Crystal; Space group; System; Theory; Remark; Result; experiment
SnO; Cmc21, #36; pressure: 4 GPa; rev-vdW-DF2; -; CBM effective mass 0.23 m₀; -
Sn4S5Se3; Cm, #8; -; PET-MAD-S 1.6 (machine-learned potential); without LO-TO splitting; highest Γ-point phonon frequency 313 cm-1; -
Ta2NbC3; Immm, #71; -; PBE; -; "lattice parameter a 3.168 angstrom; length of lattice vector b 4.480 angstrom; unit cell dimension c 9.506 angstrom; theoretical density 12.08 g cm⁻³; average distance from each atom to its closest neighbor 2.234 angstrom"; -
Na2CuP; Cmcm, #63; under uniaxial strain of +2.4% in the [100] direction; PBEsol; -; "lattice parameter a 8.839 angstrom; length of lattice vector b 6.862 angstrom; unit cell dimension c 5.177 angstrom; theoretical density 2.972 g cm⁻³; average distance from each atom to its closest neighbor 2.609 angstrom; minimum distance from Na to its nearest neighbors 3.002 angstrom"; Na2CuP (Cmcm): a = 8.67, b = 6.98, c = 5.3 Å (on the paper's own axes)